Calculated properties

r2SCAN+rVV10 predicts that Ti8N5 (space group P-4m2) (remark: doubtful: it includes the strain energy of another functional's geometry) has a heat of formation of -1.7 eV per atom. PET-OMat-S+D3(BJ) (machine-learned potential) gives Sb2Se2Te (space group R-3m) ((0001) plane strained biaxially by +2%) an elastic strain energy of 4.226 meV/atom and a mean in-plane normal stress in the tension-positive convention of 1.115 GPa. As measured, unstrained SiC (51-layer polytype, R3m) has a volume of 10.34 Å³/atom (diffraction). EDIP (force field) gives 51R-SiC ((0001) plane strained biaxially by +1.5%) a mean atomic volume of 11 A^3/atom. GW (G₀W₀@PBE) gives rock-salt MgS (space group Fm-3m) (+1.5% biaxial strain in the (001) plane) a computed band gap of 4.1 eV. LDA predicts that a freestanding sheet of VNbS4 (strained +1% along both in-plane axes) has an electronic density of states near the Fermi level (within about 0.2 eV) of 0.902 states/eV per atom, a largest atomic spin magnetic moment of 0.000 μ_B, an elastic strain energy of 2.500 meV/atom and an avg. in-plane σ2D (tension > 0) of 1.499 N/m. r2SCAN+rVV10 predicts that RuP2 (space group Pnnm) (in the unit cell of RuAs2) has an incompressibility of 94 GPa. PBEsol predicts that Pt2Ni5 (space group R-3m) (treated as non-magnetic) has an a-axis length of 2.610 Å, a c of 42.61 Å, a ρ_calc of 13.54 g cm⁻³ and a mean distance to the closest neighbouring atom of 2.469 Å. PBE0@PBE predicts that Ge3Si5 (space group Cmm2) (uniaxial strain ∥ [010]: +1.6%, transverse dimensions constant) has a computed band gap of 1.5 eV. rSCAN predicts that Li2AgNbO4 (space group P-6m2) (at a pressure of 8 GPa) has an electronic density of states near the Fermi level (within about 0.2 eV) of 0.174 states/eV per atom. rSCAN gives TaP (space group P-6m2) (in the unit cell of MoP) an electronic density of states near the Fermi level (within about 0.2 eV) of 0.140 states/eV per atom. PBE predicts that a freestanding sheet of HfBiCl (strained +2% along both in-plane axes) has a min. optical phonon freq. at Γ (imag. as negative) of 32.77 cm^-1. LDA gives Hf3SSe5 (space group P3m1) (at 2 GPa) (remark: doubtful: the gap is so narrow that the bands may be crossed or inverted) a computed band gap of 0.0 eV. HSE06@PBE predicts that CdAs (space group Pbca) ((001) plane strained biaxially by +1.6%) (remark: doubtful: the step to a band edge, which was taken from another method's bands, may not hold here) has a computed band gap of 0.5 eV. optB88-vdW gives Fe3Co4 (space group R-3m) (+2.4% uniaxial strain along [11-20]) an electronic density of states near the Fermi level (within about 0.2 eV) of 1.607 states/eV per atom. PBE gives TiSiO4 (space group Cmmm) (+0.8% uniaxial strain along [100]) an a-axis length of 6.346 Å, a cell parameter along the b axis of 6.364 Å, a c of 2.796 Å, a ρ_calc of 4.115 g cm⁻³, a mean distance to the closest neighbouring atom of 1.844 Å and a minimum first-shell distance around Si of 1.816 Å. LDA predicts that GaAl2AsSb2 (space group P3m1) has a c13 of 30.86 GPa, a c33 of 122.2 GPa and a c44 of 31.71 GPa. As measured, GaP (F-43m) has a volume of 20.24 Å³/atom (diffraction). GFN1-xTB (tight binding) predicts that GaP (space group R-3m) has a mean atomic volume of 24 A^3/atom. PBEsol gives Cu5Zn (space group P-3m1) ((11-20) biaxial strain, ε∥ = +2.4%, ε⊥ = 0) (remark: doubtful) an elastic strain energy of 12.59 meV/atom. revPBE+D3 predicts that Na3AsP2H18 (space group P-3m1) (+1.5% biaxial strain in the (10-10) plane) has an elastic strain energy of 0.101 meV/atom and a mean in-plane normal stress in the tension-positive convention of 0.750 GPa. Experiment gives MnPt3 (Pm-3m) an ordered moment of 3.6 μB (for Mn). PBEsol gives L12 MnPt3 (space group Pm-3m) an electronic density of states near the Fermi level (within about 0.2 eV) of 0.817 states/eV per atom, a mean Fermi velocity ⟨vF⟩ of 3.917 10⁵ m/s, a spin polarisation near the Fermi level of 23.87 % and a largest atomic spin magnetic moment of 3.792 μ_B. GFN1-xTB (tight binding) gives As2AlB3N6 (space group P3m1) (at a pressure of 4 GPa) an electronic density of states near the Fermi level (within about 0.4 eV) of 0.231 states/eV per atom. PBE predicts that HfZr2TiN2 (space group Amm2) (remark: doubtful: it includes the strain energy of another functional's geometry) has a heat of formation of -1.2 eV per atom. LDA gives LiSrP (space group P-62m) a heat of formation of -1.0 eV per atom. Experiment gives TaVO5 (Pnma) a volume of 16.19 Å³/atom (diffraction). PET-OMat-S (machine-learned potential) predicts that TaVO5 (space group C2/m) has a mean atomic volume of 17 A^3/atom. PBE+D4 gives In2SeS (space group P-6m2) a mean atomic volume of 28 A^3/atom. LDA predicts that ScTiAl2O6 (space group I-42m) (at a pressure of 5 GPa) has an electronic density of states near the Fermi level (within about 0.2 eV) of 0.208 states/eV per atom, a spin polarisation near the Fermi level of 77.86 % and a largest atomic spin magnetic moment of 0.711 μ_B. HSE06@PBE gives SnHf5N8 (space group F-43m) a computed direct band gap of 2.005 eV. rev-vdW-DF2 predicts that BNbO4 (space group Cmmm) has a directionally averaged hole effective mass (harmonic mean) of 0.562 m_e. LDA gives Al3B5N8 (space group Pmm2) (at a pressure of 1.5 GPa) a computed band gap of 3.5 eV. When unstrained GeO2 (hexagonal, quartz type, P3121) is measured, the band gap is 6.6 eV. LDA gives hexagonal GeO2 (+0.75% uniaxial deformation along [11-20]) a computed direct band gap of 3.139 eV. r2SCAN gives W2MoN3 (space group P-6m2) a mean atomic volume of 10 A^3/atom. optB86b-vdW gives a freestanding sheet of WTe2 a computed direct band gap of 1.135 eV.